First-principles data

1. Ti3Pd5 [P4/mmm], +2.4% uniaxial strain along [100], other dimensions held: MS2 calculated band gap 0.00 eV
2. Be₆CdHgS₈ [F4̄3m, cubic]: WC calculated band gap 2.43 eV
3. N₅Sc₄Y [R3̄m, rhombohedral], under uniaxial strain of +2% in the [11̄00] direction: DFT-r2SCAN calculated band gap 0.31 eV
4. Ge₃P₄ [P4̄3m, cubic]: PBEsol+D3 calculated band gap 0.00 eV
5. BIn₄NP₄ [R3m, rhombohedral], under uniaxial strain of -3.6% in the [0001] direction, other dimensions fixed: DFT-HSE06 calculated band gap 0.41 eV
6. C₄H₄N₆S₂ [C2/c, monoclinic], at a pressure of 8 GPa: rVV10 calculated band gap 3.14 eV
7. PtS₂Se₆Sn₃ [P2/m, monoclinic]: HSE06+D3 calculated band gap 1.19 eV
8. C₄H₁₀N₁₂O₈ [C2/c, monoclinic]: HSE06+D3(BJ) calculated band gap 4.33 eV
9. C₄NbSi₃ [R3m, rhombohedral]: PBEsol+DMFT calculated band gap 0.00 eV
10. C5H10N2Te2 [C2/c], at 2 GPa: rVV10 calculated band gap 1.06 eV
11. BrCl₅Cs₂Ge [I4mm, tetragonal], under uniaxial strain of +3% in the [001] direction: DSH calculated band gap 5.26 eV
12. ordered Cd₀.₂₅Hg₀.₇₅Te [Pmn2₁, orthorhombic], -0.75% (001) biaxial strain: M06-SX calculated band gap 0.47 eV
13. CFe₂ [I4/mcm, tetragonal], at a pressure of 4 GPa: PBEsol+DMFT calculated band gap 0.00 eV
14. SnSi2 [Pmna]: DFT-HSE06 calculated band gap 0.00 eV
15. InPd₂Te [P6̄m2, hexagonal]: OFR2 calculated band gap 0.00 eV
16. CdBi2O6 [P-31m]: DFT-HSE06 calculated band gap 1.29 eV
17. Cd₂La₅Sn [I4/mcm, tetragonal], -3.6% (001) biaxial strain: DFT-r2SCAN calculated band gap 0.00 eV
18. CrCuS₃Sr [P2₁/m, monoclinic], all spins aligned parallel: WC calculated band gap 0.00 eV
19. rocksaline MgMoN₂, (0001) in-plane biaxial strain of +3%, no out-of-plane cell relaxation: DFT (LDA) calculated band gap 0.28 eV
20. BeCu₂S₄Si [I4̄, tetragonal]: DFT (LDA) calculated band gap 1.77 eV
21. CaCuGa₂Pd [I4̄m2, tetragonal], at a pressure of 2.5 GPa: DFT-HSE06 calculated band gap 0.00 eV
22. Au₃SiY₂ [Pmm2, orthorhombic]: vdW-DF-C09 calculated band gap 0.00 eV
23. Hf₂NbS₈Sn [P2/m, monoclinic], under uniaxial strain of +1% in the [001] direction: r2SCAN+D3(BJ) calculated band gap 0.00 eV
24. HgSeSnTe [P3m1, trigonal]: r2SCAN+rVV10 calculated band gap 0.00 eV
25. Mo2VSe2Te4 [P3m1], +1% biaxial strain in the (0001) plane: rev-vdW-DF2 calculated band gap 0.00 eV
26. GeNO₂Sc [I2₁2₁2₁, orthorhombic], constrained to the ScHfNO₂ lattice: TM calculated band gap 0.47 eV
27. Ag₂GeS₃ [Cmc2₁, orthorhombic], +2.4% (100) biaxial strain: DFT-HSE06 calculated band gap 1.54 eV; vs expt.: unstrained Ag2GeS3 (Cmc21): band gap = 1.98 eV (optical absorption edge)
28. Li₂Nb₂O₇Sr [I4/mmm, tetragonal], +1% (001) biaxial strain: DD-r2SCANH calculated band gap 3.60 eV
29. Ag₂Ga₂ScSr [P3̄m1, trigonal], under uniaxial strain of +2.25% in the [0001] direction: DFT-HSE06 calculated band gap 0.00 eV
30. As₃Rh₄SbZr₄ [P4̄3m, cubic], under uniaxial strain of -1.5% in the [001] direction: DFT-PBEsol calculated band gap 1.13 eV
31. CdF₆K₂Zn [Fm3̄m, cubic], constrained to the Rb₂CdZnF₆ lattice: optB88-vdW calculated band gap 3.45 eV
32. Ga3In4As4Sb3 [R3m], -2% biaxial strain in the (0001) plane: DFT-HSE06 calculated band gap 0.50 eV